Computed values

Task: estimate the DFT (PBE) result for ZrHfCu in C2/m (remark: doubtful: it includes the strain energy of another functional's geometry).
Answer: formation energy from the elements -0.07 eV/atom

Measurements on Cu2O (Pn-3m) find a formation enthalpy of -168.6 kJ/mol (cuprite, 298 K).
Task: estimate the PBE+D3 result for cuprite (dicopper oxide) (remark: doubtful: it includes the strain energy of another functional's geometry).
Answer: formation energy from the elements -0.28 eV/atom

Q: What does PET-MAD-S 1.6 (machine-learned potential) give for ordered CsCd₀.₅Hg₀.₅Cl₃ in Fm-3m?
A: The formation energy from the elements is -1.62 eV/atom.

Q: What does r²SCAN+D3(BJ) give for an isolated sheet of Sn₂GeSe₆ in C2/m (1 ML)?
A: The formation energy from the elements is -0.26 eV/atom.

Experimentally, AuSn2 (Pbca) has a formation enthalpy of -42.61 kJ/mol (solution calorimetry).
Task: estimate the r²SCAN+rVV10 result for AuSn2 in Pbca (remark: doubtful: it includes the strain energy of another functional's geometry).
Answer: formation energy from the elements -0.10 eV/atom

Task: estimate the DFT (LDA) result for ordered GeS₀.₂₅Se₀.₂₅Te₀.₅ in Pm (remark: doubtful: it includes the strain energy of another functional's geometry).
Answer: formation energy from the elements -0.14 eV/atom

Q: What does MACE-MPA-0 (machine-learned potential) give for ordered Mg₀.₇₅Zn₀.₂₅O in R-3m?
A: The formation energy from the elements is -2.48 eV/atom.

Q: What does DFT (LDA) give for ordered Hf₀.₅Zr₀.₅O₂ in Pc (remark: doubtful: it includes the strain energy of another functional's geometry)?
A: The formation energy from the elements is -3.99 eV/atom.